DFT results

crystal & space group & system & theory & remark & result & experiment \\
\hline
Al4P3As & Amm2 & - & PBE & - & compression modulus 79 GPa & - \\
Ta2CrC2 & R-3m & spins ferromagnetic & PBEsol & - & density of electronic states g(E) within roughly 0.4 eV on either side of the Fermi level 0.581 states/eV per atom; electron spin polarization in an energy window around EF 52.63 %; maximum local spin moment 1.431 μB & - \\
LuScO₃ & P3m1, #156 & - & SevenNet-l3i5 (machine-learned potential) & - & frequency of the lowest Γ-point optical mode (negative values denote imaginary frequencies) 138.4 cm⁻¹ & - \\
Ta2O5 & C2/m & -1% biaxial strain in the (001) plane & SevenNet-l3i5 (machine-learned potential) & - & elastic strain energy 3.263 meV per atom; average in-plane stress (tensile positive) -3.809 GPa & - \\
Ga5AlP6 & P3m1 & - & PBEsol & - & volumetric mass density 3.857 g/cc; average nearest-neighbor distance ⟨dNN⟩ 2.354 Å; unit-cell edge length a 3.836 Å; lattice constant c 18.96 Å; average of the 4 shortest interatomic distances from the P site 2.356 Å & - \\
ordered GeS₀.₅Te₀.₅ & Pm, #6 & under biaxial strain of -0.8% in the (001) plane & PBE & - & atomic volume 25.6 Å³ per atom & - \\
CuAu-ordered Ga₀.₅Al₀.₅As & - & under biaxial strain of -2% in the (001) plane & LDA & without LO-TO splitting & highest optical phonon frequency at Γ 388 cm⁻¹ & - \\
ordered Cd₀.₈Zn₀.₂Te & Imm2, #44 & under biaxial strain of -3% in the (001) plane & HSE06@PBE & - & calculated band-gap energy 1.41 eV & unstrained Cd0.8Zn0.2Te (alloy, F-43m): band gap = 1.57 eV (300 K, optical transmission cut-on) \\